Calculated properties

ordered Zr$_3$Mo$_{0.5}$W$_{1.5}$ [Amm2] by SG4 -> V/N 19.1 Å^3/atom
Li$_2$PbGeTe$_4$ [I-42m] by vdW-DF3-opt2 -> V/N 29.5 Å^3/atom
TiReS3Se [P3m1] by rVV10 -> V/N 19.5 Å^3/atom
MgCd4SSe4 [Imm2] by DFT-r2SCAN -> V/N 27.5 Å^3/atom
HfScCu [P4/mmm] by DFT-HSE06 -> V/N 19.4 Å^3/atom
CuZnHgBS4 [I-4] by DFT-HSE06 -> V/N 18.0 Å^3/atom
Cu2InGaSe2Te2 [C2], -1.5% biaxial strain in the (001) plane by DFT-HSE06 -> V/N 25.8 Å^3/atom
CuAlSnSe$_4$ [I-4], -2% equibiaxial strain in (001) by DFT-HSE06 -> V/N 24.9 Å^3/atom
TiIrZnAl [F-43m], -2% [111] uniaxial strain by DFT-PBEsol -> V/N 14.0 Å^3/atom
TiRhAl$_2$ [P4/mmm] by DFT-r2SCAN -> V/N 14.7 Å^3/atom
LuBiO$_3$ [R-3], at 2 gigapascals by PET-MAD-S 1.6 (machine-learned potential) -> V/N 14.5 Å^3/atom
AgCaYF6 [P3] by DFT-r2SCAN -> V/N 12.6 Å^3/atom
Na$_2$HOCl [P2$_1$/m] by DFT-r2SCAN -> V/N 15.1 Å^3/atom
In$_2$GaN$_3$ [P-3m1], at 10 gigapascals by DFT-r2SCAN -> V/N 11.1 Å^3/atom
B$_6$N$_2$P$_2$SbAs [P1] by DFT-HSE06 -> V/N 11.8 Å^3/atom
Rh$_7$Ga [Fm-3m], +0.8% [001] uniaxial strain by DFT-r2SCAN -> V/N 13.7 Å^3/atom
SnAuAgIn [P42/mmc] by DFT-r2SCAN -> V/N 21.1 Å^3/atom
WIr$_3$O$_8$ [R-3] by SOGGA -> V/N 9.7 Å^3/atom
MgSe$_2$ [I4/mcm] by DFT-HSE06 -> V/N 20.7 Å^3/atom
RhSn$_2$ [Fm-3m], +2% equibiaxial strain in (001) by rev-vdW-DF2 -> V/N 23.1 Å^3/atom; vs experiment: unstrained RhSn2 (I4/mcm): volume = 19.37 Å³/atom (diffraction)
ordered BBr$_{0.5}$I$_{2.5}$ [Pm], at 2 gigapascals by r2SCAN+D3(BJ) -> V/N 32.2 Å^3/atom
SrPb$_2$Te$_3$ [Immm] by DFT-r2SCAN -> V/N 36.0 Å^3/atom
PdAuZn [I4mm], +2.25% equibiaxial strain in (001) by HSE12s -> V/N 15.6 Å^3/atom
KNbO$_3$ [P4mm] by vdW-DF-cx -> V/N 12.9 Å^3/atom; vs experiment: volume = 12.98 Å³/atom (diffraction)
Li$_2$AlIrO$_4$ [P2/m], -1% equibiaxial strain in (100) by DFT-PBEsol -> V/N 8.8 Å^3/atom
K$_2$BaW$_2$O$_8$ [R-3m] by WC -> V/N 16.9 Å^3/atom
NiGe [P4/nmm] by DFT (LDA) -> V/N 12.6 Å^3/atom; vs experiment: NiGe (Pnma): volume = 13.40 Å³/atom (diffraction)
Ti$_3$N [R-3c] by DFT-PBEsol -> V/N 13.4 Å^3/atom
CoGe$_2$ [Cmce], +3% equibiaxial strain in (100) by DFT-PBEsol -> V/N 14.5 Å^3/atom
CoAl$_2$ [Fm-3m] by MS-PBEl -> V/N 14.8 Å^3/atom
LiCo$_2$Si [Fm-3m] by AM05 -> V/N 9.8 Å^3/atom
ordered Ba$_{0.75}$Sr$_{0.25}$C$_2$ [C2] by DFT-r2SCAN -> V/N 22.4 Å^3/atom